Simulation summary

r²SCAN+U run on NaTiVO4 in P21, element: Na finished: avg. E_bind of Na in the lattice = 2.78 eV atom⁻¹, average voltage for full Na extraction = 2.78 V, (V_filled − V_empty)/V_empty for Na insertion = 4.2 %, E_hull of the fully Na-depleted phase (that phase excluded from the hull) = 146 meV atom⁻¹, max. strain at 100% Na removal = 6.1 %
DFT (PBE) run on BePrSi in P63/mmc finished: modulus of rigidity = 73 GPa, elastic modulus = 171 GPa
HSE06 hybrid DFT run on CsNaIBr in P4/nmm finished: heat of formation = -1.67 eV atom⁻¹
r2SCAN meta-GGA run on lutetium(III) oxide in P-4m2 finished: total magnetic moment per atom = 0.00 μ_B/atom
r²SCAN0 run on alpha-boric oxide finished: heat of formation = -2.60 eV atom⁻¹ [lab value: formation enthalpy = -1273.5 kJ/mol (hexagonal, 298 K)]
r²SCAN+U run on LiFeCrF6 in Cmmm (remark: the magnetic order is undecided) finished: total magnetic moment per atom = 0.11 μ_B/atom
r²SCAN+U run on F5KMn in Immm finished: mean atomic volume = 14.6 Å³/atom
r2SCAN meta-GGA run on benitoite-type BaO9Si3Sn finished: density = 4.12 g/cc, formation energy with respect to competing phases = -28 meV atom⁻¹, cohesive energy per atom = 6.10 eV atom⁻¹
DFT (PBE) run on BrO4Sm3 in Cmcm finished: mean atomic volume = 19.1 Å³/atom
HSE06 hybrid DFT run on TlIO4 in I41/a finished: heat of formation = -0.24 eV atom⁻¹
r2SCAN meta-GGA run on CoFe3LiSi5 in Cm finished: heat of formation = -0.18 eV atom⁻¹
r²SCAN+rVV10 run on CsS3U in P63/mmc finished: bulk modulus B_0 = 18 GPa
r2SCAN meta-GGA run on F6K3Lu in P21/c finished: heat of formation = -3.56 eV atom⁻¹
HSE06 hybrid DFT run on As2AuLi5 in Pmma finished: calculated minimum direct band gap = 1.11 eV
r²SCAN+rVV10 run on UOCl4 in I4/m finished: modulus of rigidity = 13 GPa, elastic modulus = 33 GPa
r2SCAN meta-GGA run on LiO5RbSi2 in P21 finished: mean atomic volume = 13.5 Å³/atom
HSE06 hybrid DFT run on BeAl2S4 in Fd-3m finished: calculated band-gap energy = 3.16 eV
r²SCAN+U run on As2CrO7 in C2/c (remark: the magnetic order is undecided) finished: total magnetic moment per atom = 0.20 μ_B/atom
HSE06 hybrid DFT run on K2O3Pb2 in I213 finished: calculated band-gap energy = 2.34 eV
HSE06 hybrid DFT run on B-tantalum(V) oxide finished: calculated band-gap energy = 4.71 eV [lab value: Ta2O5 (Amm2): band gap = 4.0 eV (powder, diffuse reflectance)]
r2SCAN meta-GGA run on AgKS in Pnma finished: heat of formation = -0.81 eV atom⁻¹
HSE06 hybrid DFT run on sodium hexachloroniobate(V) in R3 finished: calculated minimum direct band gap = 3.41 eV
r2SCAN meta-GGA run on CNNb2 in R-3m finished: heat of formation = -0.93 eV atom⁻¹
r²SCAN+U run on CoMn3O4 in I-42m finished: largest atomic magnetic moment = 4.00 μB, magnetization = 0.23 T, FM stabilisation energy against the most favourable competing order = -168 meV per magnetic atom